Calculated properties

Crystal; Symmetry; Case; Method; Result; measured
NaNCO; R3m; (0001) in-plane biaxial strain of +2.4%; WC; volume per atom 14.9 Å³/atom; unstrained NaNCO (R3m): volume 13.93 Å³/atom (diffraction)
ordered In0.25Ga0.5Al0.25As; I-42m; -; DFT (PBEsol); K0 66 GPa; -